Simulation summary

[r2SCAN+D4] hexagonal chromium monohydride (space group P6₃/mmc): C33 = 203 GPa, C44 = 114 GPa, C66 = 104 GPa
[r2SCANh] CeSn3 (space group Pm-3m): C33 = 87.7 GPa, C44 = 33.4 GPa, C66 = 33.4 GPa
[r2SCAN0] wolframite-type manganese molybdate (space group P2/c): theoretical direct gap E_g^dir = 4.02 eV
[DFT (r2SCAN)] Na2IrO3 (space group C2/m): length of lattice vector a = 5.471 Å, cell parameter along the b axis = 9.458 Å, c-axis lattice parameter = 5.545 Å, β = 109.60 deg [experimental value: a = 5.427, b = 9.395, c = 5.614 Å (monoclinic honeycomb, single crystal, x-ray diffraction, on the paper's own axes)]
[HSEsol] B4 zinc(II) oxide (remark: the highest of several in any direction): LO phonon frequency at Γ = 599 cm⁻¹ [experimental value: zone-centre LO phonon = 583 cm⁻¹ (wurtzite, E1, bulk, Raman)]
[r2SCAN0] spinel CoCr2O4 (space group Fd-3m): net magnetization = 0.43 μB/atom [experimental value: saturation moment per atom = 0.0257 μB (spinel, 0 K)]
[vdW-DF2] Pb₅S₂I₆ (space group C2/m): length of lattice vector a = 15.177 Å, cell parameter along the b axis = 4.630 Å, c-axis lattice parameter = 15.389 Å, β = 98.46 deg [experimental value: a = 14.338, b = 4.437, c = 14.552 Å (single crystal, single-crystal X-ray diffraction, on the paper's own axes)]
[DFT (PBE)] alpha-KNO3 (space group Pnma): total (electronic + ionic) dielectric constant = 5.0 [experimental value: static permittivity = 4.37 (powder, 293 K, radio-frequency dielectric measurement)]
[PET-OMat (a learned potential that was trained on PBE), at its own relaxed structure and not DFT's] β-Ga2O3 (space group C2/m): average volume per atom = 11.0 Å³ per atom [experimental value: volume = 10.44 Å³/atom (273 K, diffraction)]
[r2SCAN0] sulvanite copper niobium sulfide (space group P4̄3m), geometry optimized with r2SCAN: theoretical bandgap energy = 3.47 eV
[RPBE] B2 cesium bromide: theoretical direct gap E_g^dir = 4.19 eV [experimental value: band gap = 7.3 eV]
[PBE+D3] KEuGeS₄ (space group P2₁): spin moment per Eu atom = 6.37 μ_B
[DFT (PBE)] La₃CuGeSe₇ (space group P6₃): theoretical bandgap energy = 1.18 eV [experimental value: band gap = 2.0 eV (hexagonal, approximate value)]
[G₀W₀@r2SCAN] orthorhombic LaInO3 (space group Pnma), on the r2SCAN structure: theoretical bandgap energy = 4.69 eV
[r2SCAN+D3] Cs₂Ag₂TiS₄ (space group P4₂/mcm): length of lattice vector a = 6.005 Å, c-axis lattice parameter = 13.631 Å [experimental value: a = 6.024, c = 13.566 Å (153 K, X-ray diffraction)]
[DFT (r2SCAN)] MgCu2 (space group Fd-3m): average volume per atom = 14.1 Å³ per atom [experimental value: volume = 14.42 Å³/atom (diffraction)]
[AM05] A15 trichromium silicide: length of lattice vector a = 4.461 Å [experimental value: a = 4.558 Å (cubic)]
[MS2] niobium metal (Nb) (space group Im3̄m): incompressibility = 180 GPa [experimental value: bulk modulus = 171 GPa (bcc)]
[HSEsol] o-terbium manganite (remark: the highest of several in any direction): LO phonon frequency at Γ = 755 cm⁻¹
[revPBE] LiCa3OsO6 (space group R-3c): spin moment per Os atom = 1.28 μ_B [experimental value: ordered moment = 2.2 μB (for Os, neutron powder diffraction)]
[optB88-vdW] CsCdInTe₃ (space group C2/c): theoretical bandgap energy = 1.15 eV [experimental value: band gap = 1.78 eV (direct)]
[DFT (r2SCAN)] defect chalcopyrite zinc thiogallate: cohesive energy E_coh = 3.60 eV atom⁻¹
[BEEF-vdW, with its ensemble's spread] uranium mononitride (UN) (space group Fm3̄m): formation energy from the elements = -1.30 eV atom⁻¹ [experimental value: formation enthalpy = -69.5 kcal/mol (298 K)]
[LAK] L12 Cu₃Au: speed of sound for longitudinal waves = 4.06 km s⁻¹, v_T = 1.92 km s⁻¹, Debye temperature = 264 K [experimental value: Debye temperature = 285 K (ordered L1_2, calorimetric)]